First-principles data

HSE06+D3(BJ) run on GaAlS3 (Cmc21), neutral S vacancy (next to 3 Al and 1 Ga), 30-atom cell finished: computed widest gap near the Fermi level = 3.007 eV, computed gap between filled and empty levels = 3.007 eV
r²SCANh run on monoclinic monocalcium aluminate (P21/m), Ca-site Nb, 1-in-4 replacement finished: computed widest gap near the Fermi level = 3.484 eV, computed gap between filled and empty levels = 1.483 eV, net spin moment of the cell = 1 μB, largest spin moment on one atom = 0.604 μB
HSE06 run on AgAlO2 (P63/mmc), Li substituting for Ag, 1 in 8 finished: computed widest gap near the Fermi level = 3.117 eV, computed gap between filled and empty levels = 3.117 eV [experiment: undoped AgAlO2 (Pna21): band gap = 2.95 eV (powder)]
r2SCAN run on tetragonal Ba4P2S (I41/amd), P-site Se, 1-in-8 replacement finished: computed widest gap near the Fermi level = 1.209 eV, computed gap between filled and empty levels = 0.000 eV
DD-RSH-CAM run on chalcopyrite cadmium silicon arsenide (I-42d) finished: computed widest gap near the Fermi level = 1.260 eV, computed gap between filled and empty levels = 1.260 eV [experiment: band gap = 1.52 eV]
optB86b-vdW run on chalcopyrite CdSnP2 (I-42d) finished: computed widest gap near the Fermi level = 0.314 eV, computed gap between filled and empty levels = 0.314 eV [experiment: band gap = 1.17 eV]
HSE06 run on triclinic Mg3Zn3S2Te4 (P1), Mg-site Bi (next to 2 S and 2 Te), 1-in-9 replacement finished: computed widest gap near the Fermi level = 1.083 eV, computed gap between filled and empty levels = 0.888 eV, net spin moment of the cell = 1 μB, largest spin moment on one atom = 0.311 μB
TASK run on monoclinic MgPb2SnTe4 (P2/m) finished: computed widest gap near the Fermi level = 1.010 eV, computed gap between filled and empty levels = 1.010 eV